When MnHfSb2 in P-3m1 is calculated with PET-OMat-S (machine-learned potential), the volume per atom is 22.3 Å³ per atom.

We ran PBEsol on the (110) surface of CaAuIn2 in Cmcm (8.4 Å film) and found that its surface formation energy is 0.96 J m-2.

When HfMn4P2 in P42/mnm is calculated with HSE06, the calculated band gap Eg is 0.00 eV.

We ran r2SCAN on silver incorporated on the zinc sublattice in SrPtCuZn in R3m (on 1 of 8 sublattice sites) and found that its electronic density of states near the Fermi level (within about 0.4 eV) is 0.357 states/eV per atom.

We ran r2SCAN+D3(BJ) on Zr3TaS8 in R-3m and found that its formation energy is -1.70 eV atom⁻¹.

When a neutral nitrogen interstitial in Al6NAsSb4 in C2 (36-atom supercell, referenced to the pure elements) is calculated with r2SCAN+D3(BJ)-ATM+SOC (remark: doubtful: it includes the strain energy of another functional's geometry), the defect formation enthalpy ΔHf is -0.74 eV.

We ran HISS on a neutral sulfur interstitial in ordered WS0.25Te1.75 in Cm (supercell size: 24 atoms) and found that its calculated widest DOS gap near the Fermi level EF is 0.557 eV and its calculated electronic gap between occupied and empty levels is 0.557 eV.

When the (001) surface plane of Ag3In in Pmmn (d_slab = 5.1 Å) is calculated with r2SCAN, the calculated band gap Eg is 0.00 eV.

We ran PBEsol on Ta2WMn in Fm-3m and found that its volume per atom is 15.3 Å³ per atom.

When oxygen incorporated on the nitrogen sublattice (site 3 of 3) in Ga4Al2N5P in R3 (on 1 of 10 sublattice sites) is calculated with PBEsol (remark: doubtful: the moment doesn't fit the electron count, so bands are partly filled on this k-mesh), the total spin magnetic moment of the cell is 0.871 μB and the largest local spin magnetic moment μ_spin is 0.107 μB.

When a neutral interstitial nitrogen atom in Hf4GeC2Bi in P-6m2 (32-atom supercell, referenced to the pure elements) is calculated with r2SCAN+SOC (remark: doubtful: it includes the strain energy of another functional's geometry), the defect formation enthalpy ΔHf is -0.74 eV.

When the (001) surface plane of LaCo4B4 in P4_2/n (d_slab = 3.8 Å) is calculated with MACE-MPA-0 (machine-learned potential) (remark: doubtful), the surface formation energy is 2.24 J m-2.

We ran r2SCAN on a (010) film of FeCo2B (about 10 Å thick, with Mn for the outermost Co) and found that its work function is 3.77 eV.

We ran LDA on neutral antisite sulfur on the indium sublattice (site 3 of 4) in In4Ga4SSe7 in Cm (48-atom supercell, referenced to the pure elements) (remark: doubtful: it includes the strain energy of another functional's geometry) and found that its defect formation enthalpy ΔHf is 2.18 eV.

We ran r2SCAN on a neutral zinc-site vacancy in YZnGa2 in P4/mmm (32-atom supercell, referenced to the pure elements) and found that its defect formation enthalpy ΔHf is 0.98 eV.

When the (110) surface plane of V3PtN in C2/m (d_slab = 10.6 Å) is calculated with r2SCAN, the work function is 3.81 eV.

We ran HSE03 on ordered In0.5Ga0.5Se in Pmn2_1 and found that its calculated band gap Eg is 1.14 eV.

When the (0001) surface plane of Sc4Ir3 in R-3m (d_slab = 21.9 Å) is calculated with r2SCAN, the mean nearest-neighbour distance is 2.728 Å, the vertical distance between the film's topmost and bottommost nuclei is 20.12 Å and the shortest interatomic distance is 2.680 Å.

When arsenic incorporated on the tellurium sublattice (next to 3 Bi and 3 Ge) in hexagonal Ge2Bi2Te5 in P-3m1 (on 1 of 20 sublattice sites) is calculated with r2SCAN+rVV10, the a is 4.267 Å, the lattice parameter c is 17.38 Å, the ⟨d⟩ from the doped site to its 6 NNs is 2.905 Å and the ΔV_atom/V_atom is -2.100 %.

When Zn substituting for Si in tetragonal SiS2 in I-42d (1 in 8) is calculated with HSE03, the calculated widest DOS gap near the Fermi level EF is 3.413 eV, the calculated electronic gap between occupied and empty levels is 0.000 eV, the total spin magnetic moment of the cell is 2 μB and the largest local spin magnetic moment μ_spin is 0.250 μB.

When indium incorporated on the aluminum sublattice in YPt4Ga2Al in R-3m (on 1 of 4 sublattice sites) is calculated with r2SCAN (remark: doubtful: two programs disagree under PBEsol), the energy of substitution is 1.98 eV.

We ran r2SCAN on phosphorus incorporated on the selenium sublattice (site 4 of 4) in a sheet of ZrSn2S2Se4 (on 1 of 12 sublattice sites) (remark: doubtful) and found that its work function is 6.39 eV.

When the (001) surface plane of In4Bi in C2/m (d_slab = 16.5 Å) is calculated with PBEsol, the surface formation energy is 0.45 J m-2.

When ruthenium incorporated on the cobalt sublattice (site 1 of 5) in Fe3Co5 in P4mm (on 1 of 20 sublattice sites) is calculated with MVS, the electronic density of states near the Fermi level (within about 0.4 eV) is 0.754 states/eV per atom, the spin polarization near the Fermi level is -64.80 %, the total spin magnetic moment of the cell is 71.96 μB and the largest local spin magnetic moment μ_spin is 2.994 μB.

When the (100) surface plane of YAuCuSi2 in I-4m2 (d_slab = 12.1 Å) is calculated with HSE06, the work function is 4.20 eV.

We ran r2SCAN on the (110) surface plane of Hf3RuPd2 in P4/mmm (d_slab = 6.8 Å) and found that its surface formation energy is 1.73 J m-2.

When Cu3Sn (Pmmn) is measured, the volume is 14.05 Å³/atom (diffraction). We ran PBEsol on Cu3Ti-type Cu3Sn and found that its volume per atom is 13.9 Å³ per atom.

We ran PET-MAD-S 1.6 (machine-learned potential) on aluminum incorporated on the silicon sublattice (site 5 of 7) in ordered Ge0.0625Si0.9375 in R3 (on 1 of 30 sublattice sites) and found that its energy of substitution is 0.35 eV.

We ran rVV10 on ordered InSe0.5S0.5 in P6_3mc and found that its volume per atom is 29.0 Å³ per atom.

We ran PBEsol+DMFT on α-FeSi2 and found that its largest long-lived d-shell local moment in the paramagnetic state is 0.189 μB and its largest instantaneous d-electron local moment is 1.572 μB.

We ran rVV10 on a neutral V-on-Se antisite (site 2 of 3) in Mo3VS5Se3 in Pm (24-atom cell, from the pure elements) and found that its defect formation enthalpy ΔHf is 2.47 eV.

We ran EAM (force field) on the (10-11) surface plane of PtAu2 in P-3m1 (d_slab = 11.6 Å) and found that its surface formation energy is 0.86 J m-2.